Simulation summary

With HSE06, we obtain for eta-AuSn4 in Ccce, no. 68 (remark: without LO-TO splitting) an ω_max(Γ) of 142 1/cm.

In the lab, CdO (Fm-3m) shows a smallest direct gap of 2.2 eV. Calculations on CdO in Fm-3m with r2SCAN (remark: doubtful: the gap is so narrow that the bands may be crossed or inverted) yield a theoretical min. direct gap of 1.455 eV.

Calculations on ScGa4AlSb6 (scandium gallium aluminum antimonide) in P3m1, no. 156 with DD-RSH-CAM yield a theoretical VBM–CBM gap of 0.90 eV.

Calculations on Sc2Se in I4/mmm (on the lattice of Sc2Te) with LDA (VWN) yield a theoretical VBM–CBM gap of 0.00 eV.

Calculations on RhNiSb in P4/nmm with HSE06 yield a cell volume per atom of 15.0 Å³ per atom.

With HISS, we obtain for the Pd-Co compound PdCo8 in I4/mmm, no. 139 a net spin moment of 1.85 μB per atom.

With r2SCAN, we obtain for Y4AlGaSi4 (yttrium aluminum gallium silicide) in C2/m, no. 12 a cell volume per atom of 20.4 Å³ per atom.

With PBEsol, we obtain for Ge2SSe3 in Pmn21 a mean density of states in a window of roughly ±0.4 eV centred on E_F of 0.346 states/eV per atom.

Calculations on the Zr-Cu-Sn compound ZrCuSn in P6_3mc, no. 186 (under biaxial strain of +1% in the (0001) plane) with r2SCAN (remark: without LO-TO splitting) yield an ω_max(Γ) of 202 1/cm.

With r2SCAN+rVV10, we obtain for NbO (niobium oxide) in Pm-3m, no. 221 a mean density of states in a window of roughly ±0.2 eV centred on E_F of 0.342 states/eV per atom.

With r2SCAN, we obtain for Mg3CdTe2S2 in Cmm2, no. 35 a density of 3.702 g/cc, an average distance from each atom to its closest neighbor of 2.576 Å, an a of 8.638 Å, a lattice parameter b of 8.665 Å, a unit-cell parameter c of 6.049 Å and an avg. distance from Te to its 4 NNs of 2.764 Å.

With PBEsol, we obtain for the Mo-Ir-Ni compound Mo2IrNi in I4/mmm, no. 139 an E_f of -0.14 eV per atom.

With PET-OMat-S (machine-learned potential), we obtain for the Sc-Pd-Ag compound ScPdAg in I4mm, no. 107 an E_f of -0.60 eV per atom.

As measured, unstrained MgCO3 (R-3c) has a volume of 9.32 Å³/atom (diffraction). Calculations on MgCO3 in P321, no. 150 (uniaxially strained by -2% along [0001]) with r2SCAN yield a cell volume per atom of 9.2 Å³ per atom.

Calculations on Ge3Se in Cmcm, no. 63 with optPBE-vdW yield a theoretical VBM–CBM gap of 0.00 eV.

Calculations on TiNbSe4 (titanium niobium selenide) in P2/m, no. 10 with rVV10 yield a mean density of states in a window of roughly ±0.4 eV centred on E_F of 0.559 states/eV per atom and a maximum phonon frequency at Γ (simulation cell) of 287.9 1/cm.

Calculations on the Ba-Pt-Al compound BaPtAl6 in P4/mmm, no. 123 with r2SCAN yield an electrical resistivity at 300 K of 14.1 μΩ-cm.

Calculations on MgV2O5 (magnesium vanadium oxide) in Cmcm, no. 63 with PBEsol yield a largest single-site spin moment (m_max) of 0.984 μB.

With PBEsol, we obtain for Y2Ag2Se3S in Cm, no. 8 a B_0 of 50 GPa.

With BEEF-vdW, we obtain for the Ta-Pt compound TaPt in Cmcm, no. 63 a cell volume per atom of 17.0 Å³ per atom.

Calculations on RbSiH2 in C2, no. 5 (under biaxial strain of +2% in the (100) plane) with r2SCAN (remark: without LO-TO splitting) yield an ω_max(Γ) of 1934 1/cm.

Calculations on VGa2F4 (vanadium gallium fluoride) in I4/mmm, no. 139 with LDA (remark: doubtful: it includes the strain energy of another functional's geometry) yield an E_f of -2.16 eV per atom.

With r2SCAN, we obtain for BaPtCuZn in R3m (remark: doubtful: two programs disagree under PBEsol) a unit-cell parameter c of 16.55 Å.

Calculations on CdHgZn2Te4 in P3m1 with B3LYP yield a theoretical VBM–CBM gap of 1.35 eV.